DFT results

* TaWMo2Se8 (P-6m2), -1.6% biaxial strain in the (0001) plane: GFN1-xTB (tight binding) density of states within about 0.4 eV of the Fermi level 0.299 states/eV per atom, energy relative to the unstrained cell 5.417 meV/atom, mean in-plane stress, positive in tension -2.831 GPa
* hafnium zirconium oxide (HfZrO4) (P-4m2, tetragonal), (110) in-plane biaxial strain of +1%, no out-of-plane cell relaxation: MACE-MPA-0 (machine-learned potential) energy relative to the unstrained cell 2.941 meV/atom, mean in-plane stress, positive in tension 3.969 GPa
* alpha-cristobalite SiO2: non-SCC DFTB (tight binding) volume 14 Å³ per atom [measured: volume = 14.36 Å³/atom (301 K, diffraction)]
* TiAg3 (Pm-3m): MACE-MPA-0 (machine-learned potential) lowest optical phonon at the zone centre (negative if imaginary) 86.85 cm⁻¹
* copper niobium oxide (CuNbO3) (R-3c, rhombohedral), -2% uniaxial strain parallel to [11-20]: DFT-PBE mean transverse strain 0.829 %
* Mg4CaO5 (Immm): PBE+D3 hole mass (harmonic mean over directions) 0.833 m_e
* w-BN (P6_3mc, hexagonal), (0001) in-plane biaxial strain of +2.4%, no out-of-plane cell relaxation: DFT-PBE (remark: without LO-TO splitting) top optical phonon 1081 cm⁻¹ [measured: unstrained BN (hexagonal, P63/mmc): highest zone-centre phonon = 1370 cm⁻¹ (Lorentz oscillator parameters from literature infrared data)]
* titanium molybdenum aluminum carbide (Ti2MoAlC2) (P6_3mc, hexagonal): PET-OMat-S (machine-learned potential) elastic constant C44 135.9 GPa, Poisson's ratio (Hill average) 0.213, longitudinal speed of sound in a polycrystal 8.029 km/s, transverse speed of sound in a polycrystal 4.848 km/s, elastic Debye temperature 688.0 K
* GeHf2N4 (Pm, monoclinic): DFT-PBE density 7.452 g/cm³, mean distance to the nearest neighbour 1.954 Å, lattice constant a 8.365 Å, lattice constant b 3.393 Å, lattice constant c 8.484 Å, β of the conventional cell 116.0 °
* Ga2AsCl (Pmn2_1, orthorhombic), ε_biax = +2% in the (001) plane: DFT-PBEsol longest distance from Cl to its first shell of neighbours 2.589 Å, strain normal to the (001) plane -1.957 %
* lanthanum gallium aluminum oxide (La2GaAlO6) (P4/mmm, tetragonal): PET-OMat-S (machine-learned potential) bulk modulus 183 GPa
* intermetallic TiTaAl6 (C2/m, monoclinic), ε_biax = +2% in the (001) plane: WC density of states within about 0.2 eV of the Fermi level 0.298 states/eV per atom
* InGa3Al2N6 (Cm), +2% biaxial strain in the (001) plane: DFT-PBE volume 12 Å³ per atom
* intermetallic LiIn3 (P6_3/mmc, hexagonal): revPBE energy of formation -0.1 eV per atom
* TiSi5N8 (I-4, tetragonal): DFT (LDA) density 3.610 g/cm³, mean distance to the nearest neighbour 1.741 Å, lattice constant a 6.521 Å, lattice constant c 6.496 Å, mean distance from the Ti site to its 4 nearest neighbours 1.868 Å
* Li2SnTeO6 (R3, rhombohedral): DFT (r2SCAN) hole mass (harmonic mean over directions) 2.490 m_e
* fcc Ir: DFT-PBE bulk modulus 351 GPa [measured: bulk modulus = 373 GPa (fcc, 298 K, from single-crystal elastic constants)]
* CrOBr, two-dimensional crystal, biaxial strain ε∥ = +3%: HSEsol largest spin moment on one atom 2.969 μB
* intermetallic Zr2NbV2Re (C2/m, monoclinic), ε_biax = -1.5% in the (010) plane: optB86b-vdW density of states within about 0.2 eV of the Fermi level 1.105 states/eV per atom
* fcc Zr: DFT (LDA) bulk modulus 101 GPa [measured: Zr (P63/mmc): bulk modulus = 94.5 GPa (adiabatic, ultrasonics)]
* BiTeCl (P6_3mc, hexagonal), ε_biax = +2% in the (0001) plane: revPBE+D3(BJ) volume 32 Å³ per atom
* SbVN2Cl2, sheet, +1.6% biaxial strain in its plane: DFT-PBEsol mean distance to the nearest neighbour 2.233 Å, height between the outermost atoms 6.088 Å, shortest distance from Cl to its first shell of neighbours 2.601 Å, longest distance from Cl to its first shell of neighbours 2.838 Å
* Sb8Te3Se9 (Pm, monoclinic), -0.5% uniaxial strain parallel to [010]: PET-OMat-S+D3(BJ) (machine-learned potential) energy relative to the unstrained cell 0.093 meV/atom, uniaxial stress, positive in tension -0.227 GPa
* inverse perovskite Ba3PbO (Pm-3m), -0.8% biaxial strain in the (001) plane: B3LYP calculated smallest direct gap 0.536 eV
* intermetallic Fe7Co (Cmmm, orthorhombic): DFT-PBE net moment 2.2 μB per atom
* RuNiAl2 (Cmmm), P4/mmm order with 67% unlike pairs: PW91 calculated band gap 0.0 eV
* CsKGe2Cl6 (P4/mmm, tetragonal), in the unit cell of CsRbGe2Cl6: DFT-PBEsol mean distance to the nearest neighbour 2.803 Å, mean distance from the K site to its 12 nearest neighbours 3.637 Å
* W4S5Te3 (P3m1, trigonal), +1% uniaxial strain parallel to [1-100]: DFT (LDA) calculated band gap 0.0 eV
* manganese zinc oxide (MnZnO3) (R32, rhombohedral), ε_biax = -1.5% in the (0001) plane: DFT-PBEsol mean electron mass 3.06 electron masses
* cinnabar-type HgSe: HSE06@PBE calculated band gap 1.0 eV [measured: HgSe (F-43m): band gap = 0.0 eV (zero-gap material)]
* intermetallic AuCu4Al5 (Cm, monoclinic): DFT-PBEsol lattice constant a 12.15 Å, lattice constant b 4.111 Å, lattice constant c 7.023 Å, density 6.780 g/cm³, mean distance to the nearest neighbour 2.462 Å, β of the conventional cell 125.1 °
* alpha-BiFeO3, +2% uniaxial strain parallel to [0001]: DFT-PBEsol volume 12 Å³ per atom [measured: unstrained BiFeO3 (R3c): volume = 12.40 Å³/atom (10 K, diffraction)]